In2SbAs (P-4m2) by PBE+D3(BJ) -> computed Eg 0.0 eV [experiment: InAs0.50Sb0.50 (alloy, zinc blende, F-43m): band gap = 0.11 eV (film, 5 K, magneto-infrared transmission)]
stishovite (silica), at 16 GPa by GW (G₀W₀@PBE) -> computed Eg 8.9 eV [experiment: SiO2 (P42/mnm) at ambient pressure: optical gap = 8.75 eV (single crystal, 290 K, optical absorption threshold)]
perovskite KMgF3 (Pm-3m) by PBEsol -> computed Eg 7.1 eV
B3 beryllium selenide by GW (G₀W₀@PBEsol) -> computed Eg 3.6 eV [experiment: band gap = 4.0 eV]